Simulation summary

With r2SCAN0, we obtain for C15 ZrCo₂ a volume of 15.6 Å³ per atom. In experiments on it, the volume is 13.89 Å³/atom (diffraction).

Calculations on alpha-BeSO₄ with HSEsol yield a volume of 11.7 Å³ per atom. Experiment gives BeSO4 (I-4) a volume of 11.59 Å³/atom (diffraction).

Calculations on skutterudite LaRu₄P₁₂ with rVV10 yield a volume of 16.2 Å³ per atom.

With rev-vdW-DF2, we obtain for MgCu2-type YFe₂ a volume of 15.5 Å³ per atom.